{"formula": "barium fluorogermanate", "sg": "R-3m, No. 166", "case": "gallium on the germanium site (GaGe), at the allowed chemical potentials that minimize its formation energy", "xc": "r2SCAN with HSE06 band edges", "remark": "further charges may be stable", "formation energy ΔEf with the Fermi level at the center of the bandgap [eV]": -0.83}
{"formula": "(20-1) NbTaO₅ surface", "sg": "Cc, No. 9", "case": "terminated by half a plane of O, with Nb and 2 O beneath, from the bulk band edges", "xc": "HSE06", "IP [eV]": 9.79}
{"formula": "ordered inverse spinel dizinc stannate", "sg": "P4₁22, No. 91", "case": "aluminum on the zinc site (AlZn), on the 4a site, fractional coordinates 0, 0.22, 0", "xc": "HSE06", "(1+/0) charge transition level above the VBM [eV]": 3.29, "(1+/0) charge transition level below the CBM [eV]": 0.03}
{"formula": "(010) FeAg₃F₈ surface", "sg": "P1, No. 1", "case": "F-terminated, with F and 2 Ag beneath, from the bulk band edges", "xc": "r²SCAN", "IP [eV]": 6.88}
{"formula": "(100) Au₅Rb₇O₂ surface", "sg": "Immm, No. 71", "case": "Au5Rb7O2-terminated, with Au5Rb7O2 beneath, from the bulk band edges", "xc": "r²SCAN", "CBM depth below vacuum [eV]": 2.28}
{"formula": "GaInCu₂S₄", "sg": "I-4, No. 82", "case": "interstitial copper (Cuᵢ) diffusion, ion charge: 1, path: the easiest that leads in all three directions", "xc": "r2SCAN on a learned potential's paths", "energy barrier for 3D migration [eV]": 0.24}
{"formula": "InZnAgTe₃", "sg": "Cm, No. 8", "case": "iron on the zinc site (FeZn), at the allowed chemical potentials that minimize its formation energy", "xc": "r2SCAN+rVV10 with HSE06 band edges", "formation energy ΔEf with the Fermi level at the center of the bandgap [eV]": 0.41}
{"formula": "(10-11) AlCdSbSe surface", "sg": "R3m, No. 160", "case": "Cd-terminated, with Sb beneath and, on the other side, Se-terminated, with Al beneath", "xc": "r2SCAN+rVV10", "average surface formation energy [J m-2]": 0.77, "average isotropic surface stress (positive = tensile) [N/m]": 0.1}
{"formula": "(105) strontium dioxide surface", "sg": "I4/mmm, No. 139", "case": "terminated by half a plane of SrO₂, with SrO₂ beneath", "xc": "r²SCAN", "occupied surface-state level above the bulk VBM [eV]": 0.29, "surface LUMO depth below the bulk conduction band minimum [eV]": 0.23, "mean in-plane tensile surface stress [N/m]": 0.0}
{"formula": "(100) MgTb₂Ge₂ surface", "sg": "P4/mbm, No. 127", "case": "Ge-terminated, with Tb beneath", "xc": "r²SCAN", "electron work function [eV]": 3.85}
{"formula": "SrSHCl", "sg": "C2/m, No. 12", "xc": "r2SCAN+rVV10", "E_exf per unit area [meV Å⁻²]": 9.6, "E_exf per atom [meV atom⁻¹]": 43, "exfoliation energy without layer relaxation [meV Å⁻²]": 11.6, "exfoliation energy for a more favorable stacking order [meV Å⁻²]": 10.3, "ionization potential of the 2D sheet [eV]": 6.24}
{"formula": "Pd3Pt2Ag", "sg": "P4/mmm", "case": "(100) surface, ending in half a plane of Pt2Ag over 3 Pd", "xc": "r²SCAN", "E_surf [J m-2]": 1.70}
{"formula": "beta-hafnium oxyphosphate", "xc": "r²SCAN", "atomisation energy per atom including spin-orbit effects [eV/atom]": 6.53}
{"formula": "MoSi2-type PdTi₂", "case": "neutral titanium vacancy defect (VTi), titanium chemical potential at its upper limit", "xc": "r²SCAN", "remark": "ends as Pd on Ti's site beside a vacancy of Pd", "defect formation energy (no ionic relaxation) [eV]": 2.91}
{"formula": "low quartz (silicon dioxide)", "case": "vacancy–zirconium defect pair (VO–ZrSi)", "xc": "HSE06", "remark": "Zr_Si–v_O(+2) may not be converged", "association energy (Zr_Si[0] + v_O[2+] -> (Zr_Si–v_O)[2+], energy cost of separating the pair) [eV]": 1.74}
{"formula": "Tb4PtGa12", "sg": "Im-3m", "case": "(110) surface, ending in 2 Ga over Tb2Ga2 and, on the other side, ending in 2 Ga over Tb2PtGa2", "xc": "r²SCAN", "average surface formation energy [J m-2]": 1.17, "average isotropic surface stress (positive = tensile) [N/m]": 0.5}
{"formula": "Ag2Ga2Se3S", "sg": "C2", "case": "(20-1) surface, ending in Ag over S, from the bulk band edges", "xc": "HSE06", "CBM depth below vacuum [eV]": 4.32}
{"formula": "Mg₂P₂Se₆", "sg": "R-3, No. 148", "case": "neutral phosphorus vacancy defect (VP), phosphorus chemical potential at its upper limit", "xc": "r2SCAN+rVV10", "remark": "ends as Se on P's site beside a vacancy of Se", "formation energy E_f [eV]": 2.79}
{"formula": "alpha-SnS", "sg": "Pnma", "case": "S on Sn's site, in the growth that favours it most", "xc": "r2SCAN+rVV10 with HSE06 band edges", "remark": "further charges may be stable", "formation energy ΔEf with the Fermi level at the center of the bandgap [eV]": 2.05}
{"formula": "HfSiO4", "sg": "I41/amd", "case": "Nb on Hf's site", "xc": "HSE06", "ZPL of the conduction-band-to-defect transition (initial charge state +1) [eV]": 3.63, "lattice reorganization energy λ (e⁻ capture, initial q = +1) [eV]": 0.95, "average phonon energy for electron capture in charge state +1 [meV]": 101, "lower limit on the Huang–Rhys factor for electron capture by a center of charge +1": 9.4, "classical ΔEb for nonradiative electron capture at charge +1 [eV]": 1.89, "luminescence band maximum for radiative capture of an electron by the defect with charge +1 [eV]": 2.68}
{"formula": "(20-1) Al₂Cu₂TeS₃ surface", "sg": "C2, No. 5", "case": "S-terminated, with Al beneath, from the bulk band edges", "xc": "r²SCAN", "IP [eV]": 5.55}
{"formula": "TiSrGeO₅", "sg": "P2₁/c, No. 14", "case": "neutral germanium vacancy defect (VGe), germanium chemical potential at its upper limit", "xc": "r²SCAN", "formation energy E_f [eV]": 8.63}
{"formula": "AsPO₄", "sg": "P2₁/m, No. 11", "xc": "HSE06", "computed monolayer band gap [eV]": 6.42}
{"formula": "calcia", "case": "fluorine on the oxygen site (FO)", "xc": "r2SCAN with HSE06 band edges", "remark": "further charges may be stable", "(1+/0) charge transition level above the VBM [eV]": 5.27, "(1+/0) charge transition level below the CBM [eV]": 0.04}
{"formula": "Li(NH3)Cl", "sg": "Cmc21", "xc": "r2SCAN+rVV10", "interlayer spacing in the crystal [Å]": 6.49, "minimum interlayer atom–atom distance [Å]": 2.59}
{"formula": "BeHg₄Se₅", "sg": "I-4, No. 82", "case": "lithium on the mercury site (LiHg)", "xc": "r2SCAN+rVV10 with HSE06 band edges", "(0/1−) charge transition level above the VBM [eV]": 0.01, "(0/1−) charge transition level below the CBM [eV]": 0.60}
{"formula": "cubic hafnium vanadate", "sg": "Pa-3, No. 205", "case": "hafnium self-interstitial (Hfᵢ)", "xc": "r2SCAN with HSE06 band edges", "remark": "further charges may be stable", "emission bandwidth at 300 K for hole capture by a center of charge +3 [eV]": 0.65}
{"formula": "aluminium nitride", "case": "zirconium–beryllium defect pair (ZrAl–BeAl)", "xc": "r²SCAN", "remark": "at or just beyond a band edge in HSE06", "(1−/2−) charge transition level above the VBM [eV]": 5.26}
{"formula": "(100) B20 RuGe surface", "case": "Ru-terminated, with Ge beneath", "xc": "r²SCAN", "outward relaxation of surface Ru atoms relative to the slab center [Å]": -0.29}
{"formula": "Ca2Nb2O7", "sg": "P21", "xc": "r²SCAN", "volume [Å³/atom]": 12.7, "observed": "volume = 12.75 Å³/atom (diffraction)"}
{"formula": "NdGa3(BO3)4", "sg": "R32", "case": "B vacancy, site 9e at 0.44 0 0.5, in the growth that favours it most", "xc": "r2SCAN with HSE06 band edges", "formation energy ΔEf with the Fermi level at the center of the bandgap [eV]": 2.20}
{"formula": "scheelite SrWO4", "sg": "I41/a", "case": "Nd on Sr's site", "xc": "r2SCAN with HSE06 band edges", "remark": "further charges may be stable; 4f levels left out", "(1+/0) charge transition level above the VBM [eV]": 4.65, "(1+/0) charge transition level below the CBM [eV]": 1.39}